Calculated properties

rock-salt MgS | PBEsol+D3(BJ)-ATM (remark: without LO-TO splitting) | ω_max(Γ) 264 cm-1; vs observed: highest zone-centre phonon 240 cm⁻¹ (infrared spectroscopy)
Ga₂AlN₂Sb (P3m1) | SevenNet-0 (machine-learned potential) (remark: without LO-TO splitting) | ω_max(Γ) 559 cm-1
Ga5P2As2Sb (I-4m2) | GFN1-xTB (tight binding) (remark: without LO-TO splitting) | ω_max(Γ) 319 cm-1
TlAlP₂ (R3m) | DFT-PBEsol (remark: without LO-TO splitting) | ω_max(Γ) 411 cm-1